Calculated properties

Formula, Space group, Case, Method, Theoretical bandgap energy [eV], measured
orthorhombic MgCoAs, Pnma, -, HISS, 0.00, -
monoclinic NbW2S3Te2Se, Cm, -, r2SCAN+D3(BJ), 0.00, -
monoclinic W2MoSe2S2Te2, Cm, -, HSE06+D3, 1.32, -
hexagonal Zr12C6AsP2Se3, P-62m, -, BEEF-vdW, 0.00, -
orthorhombic zinc diphosphide (ZnP2), Pna21, "(0 1 0) surface plane, film thickness 5.1 Å", HISS, 0.00, "bulk ZnP2 (P41212): band gap 2.18 eV (single crystal, 293 K)"
monoclinic Fe4Si5Ge3, C2, -, HSE06 hybrid DFT, 0.86, -
triclinic MgAg2Al2, P-1, -, DFT (PBEsol), 0.00, -
monoclinic Bi4Se3Te3, Cm, -, r2SCAN+D3(BJ), 0.47, -
rhombohedral NiAuSn6 (10-10) surface, R-3, film thickness 9.2 Å, r2SCAN+rVV10, 0.00, -
trigonal BaZrNb2O8 (10-10) surface, P-3m1, film thickness 5.1 Å, TASK, 2.37, -
tetragonal Ag2CuSnTe4 (1 0 0) surface, I-42m, film thickness 6.1 Å, DFT-LDA, 0.00, -
monoclinic W2Ga2Al7 (0 1 0) surface, C2/m, film thickness 12.2 Å, HISS+SOC, 0.00, -